* Ba2GaTaO6 [Fm-3m, cubic]: WC calculated direct gap Eg,dir 3.906 eV
* YLuAu4O8 [I-4, tetragonal]: r²SCAN crystal density 11.01 g cm⁻³, average nearest-neighbour interatomic distance 2.126 Å, cell length a 5.960 Å, unit cell dimension c 10.02 Å, average distance from the Au site to its 4 nearest neighbors 2.093 Å
* Cr3Si-type V3Pt, +2% biaxial strain in the (001) plane: PET-OMat-S (machine-learned potential) volume 14 Å³/atom [experiment: unstrained V3Pt (Pm-3n): volume = 13.95 Å³/atom (diffraction)]
* Cs2LiFeCl6 [Fm-3m, cubic]: DD-RSH-CAM (remark: not the ground state) magnetic moment 0.5 μB per atom
* W8Re [I4/mmm, tetragonal]: GFN1-xTB (tight binding) lowest optical-branch frequency at the BZ center (negative for an imaginary mode) 75.59 cm⁻¹
* LaAg2O4 [I41/a], -0.75% biaxial strain in the (001) plane: GGA-PBEsol volume 13 Å³/atom
* Zn2Cd6S7Se [P3m1, trigonal]: GGA-PBEsol ΔEf -0.6 eV/atom
* Fe5CoRh2 [P42/mmc]: MACE-MPA-0 (machine-learned potential) polycrystalline transverse sound velocity 3.112 km/s, Debye temperature (elastic) 443.8 K
* La2NiSnO6 [P4/mmm, tetragonal]: GGA-PBEsol mean density of states in a window of roughly ±0.2 eV centred on EF 0.155 states/eV per atom, spin polarization near the Fermi level 8.51 %
* Ga5SeS4 [Immm, orthorhombic]: r²SCAN volume 18 Å³/atom
* NaBaVF6 [P312], +1% biaxial strain in the (0001) plane, other dimensions held: GGA-PBEsol largest atomic spin magnetic moment 1.799 μB, total energy per atom referenced to zero strain 1.021 meV per atom, mean in-plane stress σ∥ (positive = tensile) 1.125 GPa
* Y2C3N6 [C2/m, monoclinic]: GGA-PBEsol (remark: doubtful) reciprocal of the direction-averaged inverse hole effective mass 1.456 m_e
* SrTe3 [P-421m, tetragonal]: vdW-DF3-opt2 (remark: without LO-TO splitting) highest-frequency Γ mode without LO–TO splitting 154 cm⁻¹
* InAl3N3As [Cm, monoclinic]: GGA-PBEsol ΔEf -0.6 eV/atom
* VFe2Al [Fm-3m, cubic]: GGA-PBEsol calculated energy gap 0.0 eV
* Co4NiCu5 [P3m1, trigonal]: GGA-PBEsol ΔEf 0.1 eV/atom
* hexagonal diamond Si [P63/mmc]: r²SCAN calculated energy gap 0.6 eV [experiment: band gap = 1.2 eV (4-layer polytype, optical transmission)]
* monoclinic CaGe2O5: HSE calculated energy gap 4.6 eV
* MnTe [F-43m, cubic], +1.5% biaxial strain in the (111) plane: GGA-PBEsol volume 31 Å³/atom [experiment: unstrained MnTe (P63/mmc): volume = 25.70 Å³/atom (300 K, diffraction)]
* MnFePt4Ga2 [P4/mmm, tetragonal]: GGA-PBEsol K0 213 GPa
* BiSeI [P21/m, monoclinic], +1% biaxial strain in the (100) plane: mBEEF reciprocal of the direction-averaged inverse hole effective mass 2.759 m_e
* Fe4Ir2GaSi [P-4m2, tetragonal]: HSE ΔEf -0.4 eV/atom
* HfAg5 [P4/mmm, tetragonal]: TM (remark: doubtful: it includes the strain energy of another functional's geometry) ΔEf 0.0 eV/atom
* SnPd3Te2Se6 [P1, triclinic]: r²SCAN mean density of states in a window of roughly ±0.4 eV centred on EF 0.335 states/eV per atom